Simulation summary

## NaSrSbI2 in P4/nmm
r2SCAN results
width of the transparency window above the lowest plasmon: 0.61 eV
spectral bandwidth of optical hyperbolicity: 1.86 eV
chroma √(a*² + b*²): 49
perceptual lightness L*: 58
a* (+ red, − green): 32
yellowness (b*): 38

## Si2PF11 in Cm, No. 8
r2SCAN+rVV10 results
computed lowest direct bandgap: 6.48 eV

## BeNF7 in R3m, No. 160
optB86b-vdW results
mass density: 2.12 g cm⁻³
formation energy with respect to competing phases: 67 meV per atom

## LiH2PO4 in Pna21, No. 33
r2SCAN results
total magnetic moment per atom: 0.0 Bohr magnetons per atom

## K2Na2Li2Te5 in Imm2
r2SCAN results
mass density: 3.73 g cm⁻³
formation energy with respect to competing phases: 62 meV per atom
cohesive energy (E_coh): 2.64 eV per atom

## TlGaAs2 (thallium gallium arsenide) in Pmc21, No. 26, temperature: 300, doping: 20
a constant relaxation time in r2SCAN with spin-orbit coupling results
thermopower at 300 K for electron doping of 10²⁰ cm⁻³ within the constant scattering time approximation: -47 μV/K
S (p-type, 10²⁰ cm⁻³, 300 K, constant τ): 64 μV/K

## wurtzite GaP
HSE06 results
computed lowest direct bandgap: 2.17 eV
measured: GaP (P63mc): band gap 2.19 eV (nanostructure, film, 10 K, photoluminescence excitation)

## VRuAs (vanadium ruthenium arsenide) in F-43m, No. 216
HSE06 results
computed band-gap energy: 1.2 eV

## HfNbSi in Pnma
PBEsol results
formation energy from the elements: -0.8 eV per atom

## Sr2CoTaO6 (strontium cobalt tantalum oxide) in Fm-3m, No. 225
r2SCAN results
total magnetic moment per atom: 0.0 Bohr magnetons per atom

## Th2N2Se in P-3m1, No. 164
HSE06 results
computed band-gap energy: 2.3 eV

## Hg3S2C2N2 in C2/m, No. 12
r2SCAN+D4 results
computed band-gap energy: 2.1 eV